Computed values

Compound & Symmetry & Functional & V/N [Å^3/atom] & observed \\
\hline
B$_{2}$NiO$_{4}$ & C2/c & r2SCAN+U & 7.7 & - \\
BaMn$_{3}$O$_{6}$ & C2/m & r2SCAN+U & 11.7 & - \\
BiInNb$_{6}$ & Pm$\bar{3}$ & r2SCAN+rVV10 & 18.8 & - \\
Al$_{3}$NiRu$_{2}$ & Cmmm & r²SCAN & 12.8 & - \\
AuIn$_{3}$Zr$_{4}$ & P4/mmm & r²SCAN & 21.3 & - \\
CaIO$_{6}$Y & P$\bar{3}$1c & r²SCAN & 14.0 & - \\
FeNi$_{4}$S$_{4}$ & P4mm & r²SCAN & 15.3 & - \\
KCuZrS3 & Cmcm & r2SCAN+rVV10 & 21.1 & - \\
monoclinic NaSbS2 & C2/c & r²SCAN & 24.3 & NaSbS2 (P-1): volume = 23.95 Å³/atom (diffraction) \\
Li$_{24}$Nb$_{7}$O$_{32}$W & Cm & HSEsol & 9.0 & - \\
double perovskite Ba$_{2}$CaO$_{6}$W & Fm$\bar{3}$m & r2SCAN+U & 14.9 & Ba2CaO6W (I4/m): volume = 14.81 Å³/atom (diffraction) \\
CdAlAsSe & R3m & HSE & 25.5 & - \\